Simulation summary

- AuSi2N3 (Cmc21), -1.2% biaxial strain in the (100) plane: r2SCAN meta-GGA volume 10.9 Å³ per atom
- Hf2Zr2AuCu (C2/m), -3% biaxial strain parallel to (010): DFT (PBEsol) density of states within about 0.2 eV of the Fermi level 0.576 states/eV per atom, energy relative to the unstrained cell 21.94 meV/atom, mean in-plane stress, positive in tension -6.080 GPa
- Al2BiAs (P-4m2): r2SCAN meta-GGA formation energy -0.25 eV per atom
- CaSn2O3 (P4/nmm), at the lattice parameters of PbSn2O3: rev-vdW-DF2 theoretical band gap 0.00 eV
- Mn2CoAuSb2 (R3m): DFT (PBE) density 8.820 g/cm³, mean distance to the nearest neighbour 2.541 Å, lattice constant a 4.291 Å, lattice constant c 21.59 Å, mean distance from the Au site to its 8 nearest neighbours 2.755 Å
- GaB3N2As2 (Pmm2): r2SCAN meta-GGA electron effective mass 0.50 electron masses
- Al3P2As (P3m1), at the lattice parameters of Ga3P2As: GFN1-xTB (tight binding) lowest optical phonon at the zone centre (negative if imaginary) 66.17 cm⁻¹
- ScGaAl2O6 (R3), +3.6% biaxial strain in the (10-10) plane, other dimensions held: DFT-LDA energy relative to the unstrained cell 35.02 meV/atom, mean in-plane stress, positive in tension 15.80 GPa
- MoTe2, nanosheet, +3% in-plane uniaxial strain perpendicular to the shortest lattice vector: PW91 ionization energy 4.95 eV
- Tb2FeZn8 (P4/mmm): DFT (PBE) lattice constant a 4.259 Å, lattice constant c 11.34 Å
- HfZr2TiO8 (C222), under uniaxial strain of +0.8% in the [001] direction: r2SCAN meta-GGA theoretical smallest direct gap 3.425 eV
- Ba2AlTaO6 (Fm-3m): RPBE theoretical band gap 3.58 eV
- Cd5ZnSSe5 (Pm): Stillinger-Weber (force field) (remark: without LO-TO splitting) highest zone-center phonon 403 cm⁻¹
- WSSe (Cm), +1.6% (100) biaxial strain, out-of-plane dimension fixed: DFT-LDA theoretical band gap 0.72 eV; vs observed: WSSe (P3m1): optical gap 1.89 eV (film, 1 layer, 4 K, reflectance contrast and photoluminescence)
- SrZrPt2Bi2 (R3m): DFT (PBEsol) formation energy -0.76 eV per atom
- LiBiZr2Se6 (Pmm2), at 1.5 GPa: DFT (PBEsol) theoretical smallest direct gap 0.786 eV